Simulation summary

r²SCAN+D3(BJ) run on TiTeHI in R3m, on the lattice of TiSeHI finished: frequency of the lowest Γ-point optical mode (negative values denote imaginary frequencies) = 102.6 1/cm
MACE-MPA-0 (machine-learned potential) run on A15 V3Al, -0.75% uniaxial strain along [110] (remark: doubtful: the cells may differ in a second way, such as a distortion that only some of them made, so their differences needn't come from the stated change; without LO-TO splitting) finished: maximum zone-center phonon frequency (no LO-TO splitting) = 303 1/cm
B3PW91 run on GaAl2As3 in Imm2, at 2 GPa finished: calculated E_g = 2.5 eV
r2SCAN run on Ca3SiO in Imma finished: mean atomic volume = 21 Å³/atom; vs experiment: Ca3SiO (Pnma): volume 20.98 Å³/atom (diffraction)
r²SCAN-L run on CuSiO3 in Pmma (remark: not the ground state) finished: maximum local spin moment = 0.668 μB
r2SCAN run on GaAlNP in Pmc21, at 3 GPa finished: distance from aluminum to the furthest atom in its first coordination sphere = 1.887 Å, volume strain ε_V = -2.233 %
HSE03 run on In2Ga3P3As2 in R3m, +1% biaxial strain in the (11-20) plane finished: mean atomic volume = 24 Å³/atom
PET-OMat-S (machine-learned potential) run on Pb3Zn2Te5 in I-4m2 (remark: without LO-TO splitting) finished: maximum zone-center phonon frequency (no LO-TO splitting) = 158 1/cm
PBEsol run on Nb4W in P-1 finished: calculated E_g = 0.0 eV
r2SCAN run on SnSiC in Cm finished: ΔH_f = 0.6 eV per atom
HSE06 run on MgAg2SiSe4 in I-42m, +3% uniaxial strain along [001], other dimensions held finished: calculated E_g = 1.7 eV
rMS-RPBEl run on ZrMoP in P-62m finished: electronic density of states near the Fermi level (within about 0.2 eV) = 0.412 states/eV per atom
MS0 run on MnCo2 in Fd-3m finished: electronic density of states near the Fermi level (within about 0.2 eV) = 0.855 states/eV per atom, spin polarisation near the Fermi level = -64.59 %, maximum local spin moment = 3.745 μB
PBEsol run on Ba3SrNb2O9 in P-3m1 (remark: without LO-TO splitting) finished: maximum zone-center phonon frequency (no LO-TO splitting) = 820 1/cm
optB88-vdW run on LaMg in Imma finished: calculated E_g = 0.0 eV; vs experiment: LaMg (Pm-3m): band gap 0 eV (a metal, no gap)
r2SCAN run on zinc-blende HgSe in F-43m, -2% biaxial strain in the (111) plane (remark: without LO-TO splitting) finished: maximum zone-center phonon frequency (no LO-TO splitting) = 125 1/cm; vs experiment: unstrained HgSe (F-43m): highest zone-centre phonon 132 cm⁻¹ (far-infrared reflectivity)
DD-PBE0 run on Fr2Li3I2Br3 in C2/m finished: calculated smallest direct gap = 6.286 eV
PBEsol run on GaAlPBi in Pmm2 finished: B_0 = 58 GPa
r2SCAN run on Ga4As2PSb in I-4 finished: frequency of the lowest Γ-point optical mode (negative values denote imaginary frequencies) = 78.93 1/cm
SevenNet-0 (machine-learned potential) run on Y2C3N6 in C2/m finished: ΔH_f = -0.9 eV per atom
r²SCAN+D3(BJ) run on PtTiNb2S8 in P3m1, +2.4% biaxial strain in the (0001) plane finished: perpendicular strain ε_⊥ along the (0001) normal = -1.681 %
MACE-MPA-0 (machine-learned potential) run on alpha-boron, +1.5% uniaxial strain along [11-20] finished: mean atomic volume = 7 Å³/atom; vs experiment: unstrained B (R-3m): volume 7.32 Å³/atom (diffraction)
HSE06+D3(BJ) run on Ti2PtS3Se3 in P3m1, on the lattice of Sn2PtS3Se3 finished: calculated smallest direct gap = 0.468 eV
PBEsol run on CoIr5 in P4/mmm finished: mean atomic volume = 13 Å³/atom
PET-OMAD-S (machine-learned potential) run on NaLi2N9 in C2/m finished: mean atomic volume = 12 Å³/atom
PET-OMat-S (machine-learned potential) run on Zr2Ir3Al2 in R-3m finished: ΔH_f = -0.8 eV per atom
PBEsol run on GaAl3SbAs3 in R3m finished: ΔH_f = -0.3 eV per atom
PBEsol run on TiAu2In in Fm-3m finished: Poisson's ratio ν_H in the Hill approximation = 0.419
r2SCAN run on LaPdGaZn in R3m finished: calculated E_g = 0.0 eV
r²SCAN+SOC run on BaRh2Sn in R-3m, -1.5% uniaxial strain along [0001] finished: calculated E_g = 0.0 eV
PBEsol run on Al5As3Se3 in Pmm2 finished: B_0 = 48 GPa
LDA run on Sb3GaS4Te2 in Cm (remark: doubtful: this method may have relaxed the cell to another structure than the given one) finished: mean atomic volume = 24 Å³/atom